Calculated properties

- CaAu3 [Pmmn]: r2SCAN atomic volume 19.7 Å3/atom
- C9H22ClNO6 [P-1]: r²SCAN+rVV10 atomic volume 7.6 Å3/atom
- Ba2SmUO6 [I4/m]: r²SCAN+U atomic volume 17.0 Å3/atom
- FeNiPt6 [P4/mmm]: r2SCAN atomic volume 14.5 Å3/atom
- CmZnPO [R-3m]: r2SCAN atomic volume 17.3 Å3/atom
- GaCmI [P-3m1]: r²SCAN+rVV10 atomic volume 29.7 Å3/atom
- Ti2Ga2Al [Cmc21]: r2SCAN atomic volume 15.8 Å3/atom
- C14H12Br2S3 [P21212]: r²SCAN+rVV10 atomic volume 12.3 Å3/atom
- Na2TlAgBr6 [R3]: r²SCAN+rVV10 atomic volume 28.8 Å3/atom
- GaSbCl6 [P21/c]: r²SCAN+rVV10 atomic volume 28.1 Å3/atom; vs lab value: volume = 29.48 Å³/atom (diffraction)
- Cs2BaPaSe4 [P2/m]: r²SCAN+rVV10 atomic volume 36.8 Å3/atom
- LaCuZn11 [C2/m]: r2SCAN atomic volume 15.5 Å3/atom
- Mg2Pt3Ge [P63/mmc]: r2SCAN atomic volume 16.5 Å3/atom
- elpasolite Cs2KFeF6: r²SCAN+U atomic volume 18.5 Å3/atom
- RbInBr2 [P4/mmm]: r²SCAN+rVV10 atomic volume 37.4 Å3/atom
- ZrAl7 [Fm-3m]: r2SCAN atomic volume 16.8 Å3/atom
- Cs3SrMn2Br9 [P-3m1]: r²SCAN+U+rVV10 atomic volume 34.0 Å3/atom
- BaCeCuTeSe2 [Cmcm]: r²SCAN+rVV10 atomic volume 29.8 Å3/atom
- ZrPd2Pt [P4/mmm]: r2SCAN atomic volume 16.1 Å3/atom
- calcium difluoride [P42/mnm]: r2SCAN atomic volume 15.8 Å3/atom; vs lab value: CaF2 (Fm-3m): volume = 13.59 Å³/atom (298 K, diffraction)
- K2TlTiCl6 [P-1]: r²SCAN+U+rVV10 atomic volume 28.9 Å3/atom
- Ta6PtAl [Pm-3]: r2SCAN atomic volume 17.3 Å3/atom
- Ag3CdCl8 [C2/m]: r²SCAN+rVV10 atomic volume 23.9 Å3/atom
- K3LuGe2O7 [P63/mmc]: r2SCAN atomic volume 16.8 Å3/atom
- Rb2UAs2S6 [C2/m]: r²SCAN+rVV10 atomic volume 29.4 Å3/atom
- LaRhGa [P4/nmm]: r2SCAN atomic volume 22.5 Å3/atom
- C8H16CuN2O5 [Pmmn]: r²SCAN+rVV10 atomic volume 7.7 Å3/atom
- Bi2ScO4F [P4/mmm]: r2SCAN atomic volume 14.4 Å3/atom
- C18H28CoN14O2S2 [P-1]: r²SCAN+rVV10 atomic volume 9.6 Å3/atom
- Ta4RuC2 [Cmcm]: r2SCAN atomic volume 13.8 Å3/atom
- Sc6Ga3Al [P21/m]: r2SCAN atomic volume 19.9 Å3/atom
- C20H20N2O8 [P-1]: r²SCAN+rVV10 atomic volume 9.1 Å3/atom